Calculated properties

hexagonal ZnS by PBEsol => volume 19.3 Å^3/atom; vs measured: volume 19.81 Å³/atom (diffraction)